We ran r2SCAN on monoclinic Mn1 Pd2 Pt8 (space group C2/m) and found that its volume per atom is 15.1 A^3/atom.

When orthorhombic C6H4CdN2O4S3 (space group P212121) is calculated with r2SCAN+rVV10, the volume per atom is 12.1 A^3/atom. As measured, C6H4CdN2O4S3 (P212121) has a volume of 12.58 Å³/atom (293 K, diffraction).

When trigonal F6 K1 Na1 Sn1 (space group P312) is calculated with r2SCAN, the volume per atom is 17.2 A^3/atom. Experimentally, F6 K1 Na1 Sn1 (Pna21) has a volume of 15.98 Å³/atom (diffraction).

We ran r2SCAN on orthorhombic Cu1 P1 (space group Cmcm) and found that its volume per atom is 14.7 A^3/atom.

When cubic Ag1 Au1 Pd1 Y1 (space group F-43m) is calculated with r2SCAN, the volume per atom is 19.4 A^3/atom.

When cubic Cu1 Pd1 Sc1 Zr1 (space group F-43m) is calculated with r2SCAN, the volume per atom is 17.8 A^3/atom.

When rhombohedral As1 Eu2 I1 (space group R-3m) is calculated with r2SCAN+rVV10, the volume per atom is 32.3 A^3/atom.

When CaCuCrTe3 (space group P21/m) is calculated with r2SCAN+rVV10, the volume per atom is 25.0 A^3/atom.

When (NH4)4HgBr6 (space group P4/mnc) is calculated with r2SCAN+rVV10, the volume per atom is 13.2 A^3/atom.

When Fr2RbZnF6 (space group Fm-3m) is calculated with r2SCAN, the volume per atom is 19.8 A^3/atom.

When tetragonal Ag4 Ca1 Ga2 (space group P42/mnm) is calculated with r2SCAN, the volume per atom is 19.4 A^3/atom.

When orthorhombic F1 Pb1 S1 (space group Cmce) is calculated with r2SCAN+rVV10, the volume per atom is 20.2 A^3/atom.

When rhombohedral Cs2 F12 La1 Mg3 (space group R-3m) is calculated with r2SCAN, the volume per atom is 16.0 A^3/atom.

When monoclinic Bi1 Dy1 Rb2 Se4 (space group P2/m) is calculated with r2SCAN+rVV10, the volume per atom is 30.8 A^3/atom.

We ran r2SCAN on BiTiS2 (space group P2/c) and found that its volume per atom is 22.0 A^3/atom.

We ran r2SCAN+U on trigonal O6 Pu1 Rh1 Sr1 (space group P-31c) and found that its volume per atom is 14.7 A^3/atom.

When orthorhombic ordered Ba0.5Sr0.5In (space group Pmm2) is calculated with r2SCAN, the volume per atom is 35.4 A^3/atom.

When trigonal O9 Sb2 Sr3 Zn1 (space group P-3m1) is calculated with r2SCAN, the volume per atom is 12.8 A^3/atom.

When orthorhombic ordered Ba1.5Sr0.5Sb (space group Immm) is calculated with r2SCAN+rVV10, the volume per atom is 41.7 A^3/atom.

When rhombohedral F6 Mn1 Ra1 (space group R-3m) is calculated with r2SCAN+U, the volume per atom is 14.6 A^3/atom.

When hexagonal Cu3 Rh2 Y1 (space group P6/mmm) is calculated with r2SCAN, the volume per atom is 15.3 A^3/atom.

We ran r2SCAN+rVV10 on orthorhombic Np1 Rh1 Se3 Tl1 (space group Cmcm) and found that its volume per atom is 25.0 A^3/atom.

When tetragonal Ir2 Mg2 Si1 (space group P4/mbm) is calculated with r2SCAN, the volume per atom is 16.2 A^3/atom.

When SrMnOS (space group Pnma) is calculated with r2SCAN, the volume per atom is 20.1 A^3/atom.